| Crystal | Symmetry | Case | Method | Remark | Highest phonon wavenumber at q = 0 (without LO–TO splitting) [cm-1] | experiment |
|---|---|---|---|---|---|---|
| cubic PbTiO3 | - | - | PBEsol | without LO-TO splitting | 485 | PbTiO3 (tetragonal perovskite, P4mm): highest zone-centre phonon = 626.8 cm⁻¹ (ceramic, 300 K, unpolarised Raman) |
| KLiTe | P4/nmm | - | PBEsol | without LO-TO splitting | 334 | - |
| ZrTiSi2 | Pmmm | - | PET-OMAD-S (machine-learned potential) | without LO-TO splitting | 367 | - |
| CuPt-ordered InGaSb2 | - | - | PBEsol | without LO-TO splitting | 206 | - |
| Ge3Si | P-4m2 | +1% uniaxial strain along [001] | rev-vdW-DF2 | without LO-TO splitting | 381 | - |
| rutile GeO2 | P42/mnm | -1.2% uniaxial strain along [001] | rigid-ion Morse (force field) | without LO-TO splitting | 978 | unstrained GeO2 (rutile, P42/mnm): highest zone-centre phonon = 870 cm⁻¹ (single crystal, nonpolarized backscattering Raman) |
| CoB | Cmcm | +2.4% uniaxial strain along [100], other dimensions held | PET-OMat-S (machine-learned potential) | without LO-TO splitting | 675 | - |
| GaAlAs2 | P3m1 | - | PBE | without LO-TO splitting | 358 | - |
| B2 AlPd | Pm-3m | +1.6% uniaxial strain along [110] | PBE | without LO-TO splitting | 233 | - |
| BaSrHf2O6 | Imm2 | - | PBE | without LO-TO splitting | 790 | - |
| LiAlTi2O6 | P4/mmm | - | SevenNet-0 (machine-learned potential) | without LO-TO splitting | 828 | - |
| rock-salt AgF | - | - | PET-OMAD-S (machine-learned potential) | without LO-TO splitting | 200 | zone-centre TO phonon = 176 cm⁻¹ (low temperature) |
| SnSi4Ge5 | I-4 | - | PET-MAD-S 1.6 (machine-learned potential) | without LO-TO splitting | 397 | - |
| AgCu3Ni2Sn2 | R3m | - | PET-OMat-S (machine-learned potential) | without LO-TO splitting | 192 | - |
| wurtzite InP | - | -1% biaxial strain in the (0001) plane | PBE+D3(BJ) | without LO-TO splitting | 332 | unstrained InP (zinc blende (B3), F-43m): highest zone-centre phonon = 306.9 cm⁻¹ (confocal micro-Raman) |
| Y2InN3 | Immm | - | PET-OMat-S+D3(BJ) (machine-learned potential) | without LO-TO splitting | 515 | - |